Calculated properties

SevenNet-0 (machine-learned potential) run on LiNi6In3Sb3 (#187) finished: volume = 16.6 Å³ per atom
SevenNet-0 (machine-learned potential) run on PtCoAl2 (P4/mmm) finished: bulk modulus = 169 GPa
DFT (LDA) run on Hf3ZrCN3 (#160), -1% uniaxial strain along [0001] finished: calculated band gap = 0.00 eV
DFT-PBE run on Pb3ZrTi2O9 (#35) finished: lattice constant a = 5.576 Å, lattice constant b = 16.73 Å, lattice constant c = 4.572 Å, density = 7.419 g/cm³, mean distance to the nearest neighbour = 2.018 Å
r2SCANh run on SmSI-type HfNCl, +0.5% biaxial strain in the (0001) plane finished: calculated smallest direct gap = 3.579 eV [expt.: unstrained HfNCl (R-3m): smallest direct gap = 4.0 eV (powder, optical spectroscopy)]
SevenNet-0 (machine-learned potential) run on ZnTe, +2% biaxial strain in the (001) plane finished: volume = 30.0 Å³ per atom [expt.: unstrained ZnTe (F-43m): volume = 28.08 Å³/atom (diffraction)]
DFT-PBEsol run on MnPtTe2 (#44), +2.4% biaxial strain in the (001) plane finished: lattice constant a = 4.209 Å, lattice constant b = 11.23 Å, lattice constant c = 7.301 Å, density = 9.729 g/cm³, mean distance to the nearest neighbour = 2.769 Å, shortest distance from Mn to its first shell of neighbours = 2.753 Å
HSE06@PBE run on NaAgCl2 (#156) finished: calculated band gap = 3.47 eV
DFT-PBE run on Mo2N (#194) finished: density = 9.415 g/cm³, mean distance to the nearest neighbour = 2.169 Å, lattice constant a = 2.867 Å, lattice constant c = 10.20 Å, mean distance from the Mo site to its 3 nearest neighbours = 2.169 Å [expt.: Mo2N (fcc, Fm-3m): density = 9.46 g/cm³]
DFT (LDA) run on GeTiO4 (P21) (remark: doubtful) finished: volume = 16.2 Å³ per atom
DFT-PBE run on Na2GeO3 (#36) finished: volume = 14.6 Å³ per atom [expt.: volume = 13.78 Å³/atom (diffraction)]
DFT-PBEsol run on PbCuOS (#47) (remark: without LO-TO splitting) finished: highest zone-center phonon frequency = 411 cm⁻¹